Within HSE06, KGaGe [P63/mmc] is found to have a ΔE_f of -0.2 eV atom⁻¹.
Cd1 Sb1 Sc1 Te1 [R3m] was studied in LDA (remark: doubtful), where its reciprocal of the direction-averaged inverse hole effective mass equals 1.359 m₀.
Within HSE06, Ag2 In1 Zn1 [Cmmm] is found to have a N(E) within ~0.2 eV of E_F of 0.267 states/eV per atom and a Fermi-surface average of v_F of 11.63 10⁵ m/s.
As1 Fr1 Na2 S4 [I-42m] (+2.25% biaxial strain in the (100) plane) was studied in PBEsol, where its theoretical band-gap energy equals 2.0 eV.
AlPS4 [I-4] was studied in PBEsol, where its static dielectric constant equals 8.
InAlAsSb [Pmm2] was studied in HSE06, where its theoretical band-gap energy equals 0.8 eV.
c-BN (-1.5% uniaxial strain along [111]) was studied in LDA, where its strain energy equals 4.629 meV/atom and its tension-positive uniaxial stress equals -16.09 GPa.
Within HSE06, Al2 Ga1 Ge1 La2 [P-6m2] (+0.5% biaxial strain in the (0001) plane) is found to have a lowest zone-centre optic mode frequency (negative when imaginary) of 37.74 cm^-1.
C1 Si1 Sn1 [P-3m1] (+3% uniaxial strain along [1-100], other dimensions held) was studied in PBEsol, where its N(E) within ~0.2 eV of E_F equals 0.139 states/eV per atom, its strain energy equals 8.876 meV/atom and its tension-positive uniaxial stress equals 5.085 GPa.
Within HSE06, Ba1 Cd1 O8 S2 [R-3] is found to have a theoretical direct band gap of 6.703 eV.
epsilon-Ti2N [P42/mnm] (-3% biaxial strain in the (110) plane) was studied in r2SCAN, where its lowest zone-centre optic mode frequency (negative when imaginary) equals 41.72 cm^-1.
Cl3 Te1 [Cm] was studied in LDA+SOC, where its theoretical direct band gap equals 2.505 eV.
Within PBEsol, CoNi2CuAl4 [Pmmm] is found to have a volume per atom of 12 Å³/atom.
WPtS3Te [P3m1] (on the lattice of VPtS3Te) was studied in r²SCAN+rVV10, where its lowest zone-centre optic mode frequency (negative when imaginary) equals 23.83 cm^-1.
KGaO2 [Pna21] (on the lattice of KAlO2) was studied in PBEsol (remark: without LO-TO splitting), where its highest optical phonon frequency at Γ equals 795 cm^-1.
Within PET-OMAD-S (machine-learned potential), Ca1 Cu2 Ge1 S4 [I-42m] is found to have a bulk elastic modulus of 63 GPa.
Within PBEsol, RbZnP [P-6m2] is found to have a volume per atom of 25 Å³/atom.
Within LDA, Ti2AuC MAX phase is found to have a volume per atom of 13 Å³/atom.
Mg2 Ni1 [C2/m] was studied in r2SCAN, where its volume per atom equals 16 Å³/atom. As measured, Mg2 Ni1 (P6222) has a volume of 17.25 Å³/atom (diffraction).
Within PBEsol, Ge1 Li3 Rh6 Si2 [Immm] is found to have a bulk elastic modulus of 203 GPa.
In1 P1 Pd5 [P4/mmm] (on the lattice of Ni5InP) was studied in PBEsol, where its phonon contribution to the basal-plane electrical resistivity at 300 K equals 7.832 μΩ-cm, its c-axis ρ_e-ph at 300 K equals 4.406 μΩ-cm, its electron-phonon coupling constant λ equals 0.088 and its electron mean free path at 300 K equals 45.88 nm.
Within PET-MAD-S 1.6 (machine-learned potential), C2 Sc3 Y1 [R-3m] is found to have a volume per atom of 19 Å³/atom.
C2 Cd1 N4 Sr1 [Cmcm] was studied in r2SCAN, where its volume per atom equals 16 Å³/atom.
Within SCAN+rVV10, Ba2LuSbO6 [Fm-3m] is found to have a theoretical band-gap energy of 4.3 eV.
Within TASK, ordered Zn0.5Hg0.5S [Pmn2_1] (+1.5% biaxial strain in the (001) plane) is found to have a theoretical direct band gap of 1.746 eV.
Within PBEsol, Ca1 In1 La1 Zn3 [P3m1] (remark: without LO-TO splitting) is found to have a highest optical phonon frequency at Γ of 192 cm^-1.
Al2 N1 P1 [P3m1] was studied in r2SCAN (remark: without LO-TO splitting), where its highest optical phonon frequency at Γ equals 776 cm^-1.
Within OFR2, Au1 Cu1 [I4_1/amd] (remark: doubtful: it includes the strain energy of another functional's geometry) is found to have a ΔE_f of 0.0 eV atom⁻¹. In experiments on Au1 Cu1 (phase not stated), the formation enthalpy is -4.46 kcal/mol (298.15 K).
Within AM05, zircon-type ZrSiO4 (+4.5% biaxial strain in the (110) plane) is found to have a theoretical direct band gap of 4.564 eV.
FrPbF3 [Pm-3m] was studied in PET-MAD-S 1.6+D3(BJ) (machine-learned potential), where its volume per atom equals 23 Å³/atom.
Co1 In1 Ru1 Sc1 [F-43m] was studied in LDA, where its ΔE_f equals -0.3 eV atom⁻¹.
Cr1 Rh2 Sn1 [I4/mmm] was studied in rev-vdW-DF2+SOC, where its N(E) within ~0.4 eV of E_F equals 0.622 states/eV per atom, its maximum site-projected spin moment equals 2.798 μB and its maximum absolute m_orb over all atomic sites equals 0.021 μB.